Calculated properties

r²SCAN gives Nb6TaZn [I4/mmm] a theoretical density of 9.441 g/cm³, an avg. NN distance rNN of 2.812 angstrom, a unit-cell edge length a of 4.651 angstrom, a c of 13.07 angstrom and an average distance from the Ta site to its 8 nearest neighbors of 2.846 angstrom. PBEsol+D3 gives CaO2 [Cmcm] an E_form of -2.18 eV/atom. Experimentally, CaO2 (I4/mmm) has a formation enthalpy of -157.5 kcal/mol. GGA-PBEsol predicts that Sr2Ag6Al3Ga [P-6m2] has a Γ-point frequency of the computational cell's topmost phonon branch of 289.7 cm^-1 and a formation energy referenced to the P6/mmm phases of SrAg3Ga2 and SrAg3Al2 of 0.757 meV atom⁻¹. r2SCAN+rVV10 predicts that La2NiTe [R-3m] has a cell volume per atom of 29.4 Å³ per atom. r²SCAN gives MgSnO3 [P21/m] a Γ-point frequency of the computational cell's topmost phonon branch of 725.0 cm^-1. PET-MAD-S 1.6 (machine-learned potential) predicts that wurtzite AlSb ((0001) biaxial strain, ε = -2.25%) has a cell volume per atom of 28.6 Å³ per atom. As measured, unstrained AlSb (F-43m) has a volume of 28.86 Å³/atom (diffraction). rVV10 gives ZrSn2S3Se3 [P3m1] (biaxially strained by +1% in the (0001) plane, cell otherwise fixed) an energy relative to the unstrained structure of 2.112 meV atom⁻¹ and a mean biaxial stress (tension positive) of 1.312 GPa. HSE06 predicts that Zn4SSe2Te [R3m] has an electronic DOS in a window of about ±0.2 eV centered on the Fermi energy of 0.127 states/eV per atom. vdW-DF3-opt2 predicts that Y2CuZnAs2O2 [P-4m2] ((110) biaxial strain, ε = +2.4%) has an electronic DOS in a window of about ±0.2 eV centered on the Fermi energy of 0.181 states/eV per atom. GGA-PBEsol predicts that CaIrAs [P-6m2] has a cell volume per atom of 20.7 Å³ per atom. r²SCAN gives BaYNi2Si2 [P4mm] (remark: doubtful: it relaxed to a cell whose proportions differ from the given one's by over 8%) an E_form of -0.58 eV/atom. PET-OMat-S (machine-learned potential) gives Sr2NiAuN [P4/mmm] an incompressibility of 65 GPa. r²SCAN gives PdNiSn4 [P4/mmm] (pressure: 2 GPa) an electronic DOS in a window of about ±0.2 eV centered on the Fermi energy of 0.394 states/eV per atom. LDA gives SrBrI [P4/nmm] an E_form of -2.29 eV/atom. r²SCAN gives Ta3Cr [Pm-3n] a cell volume per atom of 17.1 Å³ per atom. LDA predicts that CaMgGe [F-43m] has a calculated Eg of 0.71 eV. HSE06 gives NaCaAsO4 [I-4] a calculated Eg^dir of 5.429 eV. HSE06 gives MgLiCuSnS4 [I-4] ((001) biaxial strain, ε = +1%) a perpendicular strain ε⊥ along the (001) normal of -1.283 %. GGA-PBEsol predicts that CdTiTeO6 [P312] (remark: without LO-TO splitting) has a highest Γ-point phonon frequency of 661 cm^-1. HSE06 predicts that ScZnAlO4 [R3m] (+2.4% uniaxial strain along [0001]) has a calculated Eg^dir of 4.908 eV. r²SCAN gives TiAl3-type VPt3 ([110] axis strained uniaxially by +1.5%) a cell volume per atom of 14.8 Å³ per atom. Experimentally, unstrained VPt3 (I4/mmm) has a volume of 14.36 Å³/atom (diffraction). SevenNet-l3i5+D3(BJ) (machine-learned potential) predicts that ZnHgGe2O6 [R3] (remark: without LO-TO splitting) has a highest Γ-point phonon frequency of 678 cm^-1. GGA-PBEsol gives GaAlN2 [P3m1] (pressure: 9 GPa) a cell volume per atom of 10.5 Å³ per atom. HSE06 predicts that Li2GaBTe4 [I-4] has a calculated Eg of 2.32 eV. r2SCAN+SOC gives Y3Co2Ga [P4/mmm] an electronic DOS in a window of about ±0.2 eV centered on the Fermi energy of 0.503 states/eV per atom, a largest single-site spin moment (m_max) of 1.523 μB and a largest magnitude of the atomic orbital moment μL of 0.055 μB. HISS gives CdZnPb2Sb4 [I-4] an electronic DOS in a window of about ±0.2 eV centered on the Fermi energy of 0.015 states/eV per atom. r2SCAN+D3(BJ) predicts that Li2Ca2PAs [P-6m2] (remark: doubtful: it includes the strain energy of another functional's geometry) has an E_form of -1.22 eV/atom. HSE06 predicts that Ga3Al3B2As8 [R3m] has an electron band mass of 0.24 m₀. HSE06 predicts that HfV2SiC4 [P3m1] (on the lattice of HfCr2SiC4) has an electronic DOS in a window of about ±0.2 eV centered on the Fermi energy of 0.317 states/eV per atom. GGA-PBEsol gives PdAuIn2 [P-3m1] a cell volume per atom of 20.8 Å³ per atom. r²SCAN predicts that CrMoPt8 [P4/m] has an E_form of -0.24 eV/atom. GGA-PBEsol gives InAl3N4 [P3m1] (pressure: 8 GPa) (remark: without LO-TO splitting) a highest Γ-point phonon frequency of 846 cm^-1.